{"formula": "SrCa2P2", "sg": "P-3m1", "xc": "DFT-r2SCAN", "remark": "without LO-TO splitting", "ω_max(Γ) [1/cm]": 266}
{"formula": "CsNbCl6", "sg": "R-3", "case": "under an applied pressure of 8 GPa", "xc": "M06-2X", "computed E_gap [eV]": 5.80}
{"formula": "In2O3", "sg": "P63/mmc", "xc": "DFT-PBEsol", "remark": "without LO-TO splitting", "ω_max(Γ) [1/cm]": 600, "observed": "In2O3 (Ia-3): highest zone-centre phonon 636 cm⁻¹ (at 10 K, by Raman spectroscopy, on a single crystal)"}
{"formula": "GaPSe4", "sg": "P-42c", "xc": "HSE06+D3", "lowest optical-branch frequency at the BZ center (negative for an imaginary mode) [1/cm]": 37.14}
{"formula": "Rb2Na2ZrS3Se", "sg": "P1", "xc": "DFT-r2SCAN", "lattice parameter along the a axis [Å]": 6.815, "lattice parameter b [Å]": 6.894, "c-axis length [Å]": 7.526, "density [g cm⁻³]": 2.497, "average nearest-neighbor distance [Å]": 2.701, "average distance between Rb and its 4 nearest neighbours [Å]": 3.434}
{"formula": "LaZnSn2Si", "sg": "I4mm", "xc": "DFT-r2SCAN", "density [g cm⁻³]": 6.484, "average nearest-neighbor distance [Å]": 2.760, "lattice parameter along the a axis [Å]": 5.026, "c-axis length [Å]": 9.524, "avg. NN distance at the Sn site (4 neighbors) [Å]": 2.775}
{"formula": "Mn3PtC", "sg": "P-4m2", "xc": "SevenNet-0 (machine-learned potential)", "remark": "doubtful", "V/N [Å³ per atom]": 12.3}
{"formula": "SnTaNbO6", "sg": "Cm", "case": "+1% biaxial strain parallel to (001)", "xc": "DFT-HSE06", "V/N [Å³ per atom]": 15.1}
{"formula": "BiSb3STe5", "sg": "Pm", "case": "+1.2% [001] uniaxial strain", "xc": "rVV10", "remark": "doubtful: differences from other cells or methods may come from unequal k-meshes, smearings or other settings; without LO-TO splitting", "ω_max(Γ) [1/cm]": 166}
{"formula": "BaCaPd2Al4", "sg": "Amm2", "xc": "rVV10", "V/N [Å³ per atom]": 22.8}
{"formula": "Co2Si", "sg": "Fm-3m", "case": "+1% biaxial strain in the (001) plane", "xc": "DFT-PBEsol", "computed E_gap [eV]": 0.00, "observed": "unstrained Co2Si (Pnma): band gap 0 eV (metallic, no gap)"}
{"formula": "MoAs", "sg": "P4/nmm", "xc": "DFT-PBEsol", "density of states N(E) averaged over approximately E_F ± 0.2 eV [states/eV per atom]": 0.532, "mean Fermi speed [10⁵ m/s]": 5.287, "direction-averaged ω_p [eV]": 5.812, "ω_p (basal plane) [eV]": 6.010, "unscreened plasma frequency along c [eV]": 5.394, "orientation-averaged ρλ product [10⁻¹⁶ Ω m²]": 9.109}